DFT results

Calculations on Rb2CdHfSe4 (space group P-6m2, No. 187) (+0.75% biaxial strain in the (0001) plane) with PET-OMAD-S (machine-learned potential) yield a volume per atom of 33.3 Å³ per atom. Calculations on GeBi4Te7 (space group P-3m1, No. 164) with r2SCAN yield a harmonic mean of the directional hole effective masses of 0.084 mₑ. With r2SCAN, we obtain for Mo3Ir (space group Pm-3n, No. 223) (+1.5% biaxial strain in the (110) plane, other dimensions held) an average nearest-neighbor distance ⟨dNN⟩ of 2.580 Å, a shortest center-to-vertex distance in the Ir coordination polyhedron of 2.790 Å and a maximum distance from Ir to its first-shell neighbors of 2.817 Å. Calculations on yuanjiangite (AuSn) with LDA yield a density of electronic states g(E) within roughly 0.2 eV on either side of the Fermi level of 0.332 states/eV per atom and a Fermi velocity averaged over the Fermi surface of 11.45 10⁵ m/s. With PBEsol, we obtain for ZnTe (space group R3m, No. 160) a volume per atom of 27.9 Å³ per atom. Experiment gives ZnTe (F-43m) a volume of 28.08 Å³/atom (diffraction). Calculations on ScIn2AlO6 (space group Cm, No. 8) (-2% biaxial strain in the (010) plane) with LDA yield a volume per atom of 11.1 Å³ per atom. Calculations on Ru2Co2Cu3Al7 (space group P4mm) (+2.4% biaxial strain in the (001) plane, other dimensions held) with PBE yield an average nearest-neighbor distance ⟨dNN⟩ of 2.577 Å, a shortest center-to-vertex distance in the Ru coordination polyhedron of 2.544 Å and a maximum distance from Ru to its first-shell neighbors of 3.039 Å. With BLYP, we obtain for HfZr3O8 (space group C2/m, No. 12) a calculated band gap of 3.73 eV. With r2SCAN, we obtain for Mg3Zn5O8 (space group Pm, No. 6) a calculated band gap of 2.09 eV. With r2SCAN, we obtain for Ti2NbCo8Cu (space group Pmm2, No. 25) (-1% biaxial strain in the (001) plane) a volume per atom of 11.6 Å³ per atom. Calculations on AlB2-type VB2 (space group P6/mmm, No. 191) with r2SCAN yield a unit-cell parameter a of 2.987 Å, a c of 3.018 Å, a ρ_calc of 5.167 g/cm³ and an average nearest-neighbor distance ⟨dNN⟩ of 1.914 Å. As measured, it has a = 2.998 Å and a density of 5.1 g/cm³ (hexagonal, X-ray). Calculations on SnBi2Te4 (space group Cccm, No. 66) with GFN1-xTB (tight binding) yield an energy per atom referenced to the I-4m2 atomic arrangement of 17.25 meV atom⁻¹.